1. Mn3O4F2 [Pnnm]: PBE+U energy of formation -2.15 eV/atom
2. La2MoN2O2 [P-6m2]: HSE06+D3(BJ) calculated band gap 0.00 eV
3. Ga$_6$Te$_3$SeS$_2$, isolated sheet: PBEsol (remark: doubtful) ionization energy 5.33 eV
4. rhombohedral ZrSiC$_2$ [R3m]: PBEsol mean electron mass 0.49 m_e
5. trigonal silicon(IV) selenide [P3$_1$21], +0.5% biaxial strain in the (0001) plane: PBEsol (remark: without LO-TO splitting) top optical phonon 429 cm-1; vs measured: unstrained SiSe2 (bulk chain structure of edge-sharing tetrahedra, Ibam): highest zone-centre phonon = 515 cm⁻¹ (Raman)
6. tetragonal indium aluminum phosphide (InAlP$_2$) [P-4m2], +1.6% biaxial strain in the (001) plane: PBE energy relative to the unstrained cell 3.621 meV/atom, mean in-plane stress, positive in tension 1.605 GPa
7. monoclinic Pd-Ni compound Pd$_3$Ni$_5$ [P2/m], +1.5% shear strain between [100] and [010]: PBEsol calculated band gap 0.00 eV
8. orthorhombic hafnium tantalum titanium silicide (HfTaTi$_2$Si$_4$) [Pmm2]: PBE energy of formation -0.42 eV/atom
9. trigonal zirconium vanadium nitride (Zr$_2$VN$_3$) [P-3m1]: WC (remark: doubtful) density of states within about 0.2 eV of the Fermi level 0.504 states/eV per atom
10. beta′-AuZn: vdW-DF-cx volume 15.1 Å³/atom; vs measured: volume = 15.58 Å³/atom (diffraction)
11. SnZrSe$_2$Te$_2$, isolated sheet, -1.2% biaxial strain in its plane: PBE (remark: doubtful) density of states within about 0.2 eV of the Fermi level 0.204 states/eV per atom
12. tetragonal indium gallium nitride (InGa$_3$N$_4$) [P-4m2], +2.4% biaxial strain in the (001) plane, other dimensions held: PBEsol mean distance to the nearest neighbour 2.011 Å, shortest distance from N to its first shell of neighbours 1.988 Å, longest distance from N to its first shell of neighbours 2.159 Å